Calculated properties

formula & space group & system & method & remark & volume per atom [Å3/atom] & measured \\
\hline
zirconium vanadium niobium nitride ZrV2NbN4 & P4/mmm & - & r2SCAN & not the ground state & 10.5 & - \\
Cd3Se2Te & P3m1 & - & PET-OMAD-S (machine-learned potential) & - & 30.1 & - \\
potassium gold iodide KAuI2 & P6_3/mmc & - & HSE06 & - & 56.7 & - \\
calcium iron oxide Ca2FeO3 & P-3m1 & - & PET-OMat-S (machine-learned potential) & - & 12.8 & - \\
cadmium mercury oxide CdHgO2 & I-42d & - & HSE06 & - & 17.0 & CdHgO2 (C2/m): volume = 15.04 Å³/atom (diffraction) \\
SrMnSn & P4/nmm & - & PBEsol & not the ground state & 26.5 & volume = 27.89 Å³/atom (diffraction) \\
Mg5SeTe4 & I-4m2 & - & MACE-MPA-0 (machine-learned potential) & - & 32.7 & - \\
barium oxide BaO2 & Immm & - & vdW-DF2 & - & 19.6 & BaO2 (I4/mmm): volume = 16.52 Å³/atom (diffraction) \\
WAg2Cu intermetallic & P4/mmm & - & PBEsol & - & 14.9 & - \\
B2 RhGa & Pm-3m & - & rSCAN & - & 13.6 & volume = 13.55 Å³/atom (diffraction) \\
Mo4Ru & I4/m & - & PET-OMat-S (machine-learned potential) & - & 15.4 & - \\
gallium aluminum arsenide GaAl6As7 & R3m & - & PET-OMat-S (machine-learned potential) & - & 23.6 & - \\
ZnPd5Al4 intermetallic & P4/mmm & - & PET-OMat-S (machine-learned potential) & - & 14.5 & - \\
WMoIrRu intermetallic & Pmmm & - & PBEsol & - & 14.5 & - \\
Y3Ru2Au intermetallic & P4/mmm & - & r2SCAN+rVV10 & - & 20.4 & - \\
Ag4TeS7 & P1 & - & PBEsol & - & 21.4 & - \\
HgB2C8N8 & P-3m1 & - & LDA & - & 15.7 & - \\
InGa3TeSeS2 & Cm & - & PBEsol+D3(BJ) & - & 24.5 & - \\
beta-AuSe & - & +1.5% [001] uniaxial strain & optB88-vdW & - & 23.7 & unstrained AuSe (C2/m): volume = 23.02 Å³/atom (diffraction) \\
In2SnCl2Br2 & C2/m & - & r2SCAN+rVV10 & - & 31.6 & - \\
Na2SrMgBi2 intermetallic & P-4m2 & - & PBEsol & - & 33.9 & - \\
tin copper sulfide SnCuS2 & Pmna & - & r2SCAN & - & 20.1 & - \\
lithium aluminum fluoride Li2AlF5 & P4/mmm & - & WC & - & 12.5 & - \\
Sr4Sb2O & I4mm & -1% [001] uniaxial strain & PBEsol & - & 29.6 & - \\
TiSnTe4 & I-4 & - & PBEsol & - & 33.8 & - \\
Hf2Ru intermetallic & P4/mmm & - & LDA & - & 17.5 & - \\
InAl3P2Sb2 & C2 & - & PBEsol & - & 25.5 & - \\
Ca2Zn4S2TeSe3 & C2 & - & PBEsol & - & 25.7 & - \\
lithium niobium oxide Li3NbO4 & I4/mmm & (110)-plane biaxial strain: -1.5% & HSE06 & - & 8.7 & unstrained Li3NbO4 (C2/m): volume = 9.48 Å³/atom (300 K, diffraction) \\
Ti4RuPtSi4 & C2/m & - & HSE06 & - & 14.7 & - \\
CdZn3SeTe3 & R3m & 2 GPa & r2SCAN & - & 27.6 & - \\
BePd2 intermetallic & I4/mmm & - & PET-OMat-S (machine-learned potential) & - & 12.6 & - \\